Formula  Symmetry  Case  Functional  Result  observed
PbZrO4  No. 88  H interstitial defect  r²SCAN+rVV10, against HSE06's band edges  energy separation between the deepest defect level and the nearest band edge 0.31 eV; position of the defect's donor level below E_CBM 0.31 eV; acceptor level above the VBM 2.72 eV; E_f(H_i⁺, E_F = E_VBM) -1.74 eV  -
Lu3Ga5O12 garnet  -  start: r²SCAN  G0W0@r²SCAN  lowest direct r2SCAN+G0W0 bandgap 5.89 eV; direct QP gap minus fundamental QP gap (G_0W_0 from r2SCAN) 0.00 eV  optical gap = 5.53 eV (295 K, absorption onset)